DFT results

compound  space group  system  observed  theory  atomic volume [Å³ per atom]
CoNb2N3  P63/mcm  -  -  r²SCAN  10.2
FeNiSi  Pnma  spin polarisation off  -  r²SCAN  10.5
Cu2NbO3  P-1  -  -  r²SCAN  13.4
ZnIn2SnO6  R3  -  -  r2SCAN+rVV10  11.9
MnPdGe2  Pmn21  -  -  r²SCAN  15.9
MgSi5  P-3m1  -  -  r²SCAN  19.7
ThTiO4  I41/a  -  -  r²SCAN  13.1
Zr5GaBi2  P4/mmm  -  -  r2SCAN+rVV10  22.0
Fe6GaGe  Fm-3m  -  -  r²SCAN  12.1
W3Ge2  P4/mbm  -  -  r²SCAN  15.3
Na2BeO2  I-42d  -  Na2BeO2 (P21): volume 11.89 Å³/atom (diffraction)  r²SCAN  9.7
VMnC  Pmn21  -  -  r²SCAN  10.3
SrCa2BiN3  C2/m  -  -  r²SCAN  21.2
Te2S5  P3121  -  -  r2SCAN+rVV10  26.9
Sn3NbTe5  P1  -  -  r2SCAN+rVV10  30.4
MnNH  P4/nmm  -  -  r2SCAN+rVV10  9.9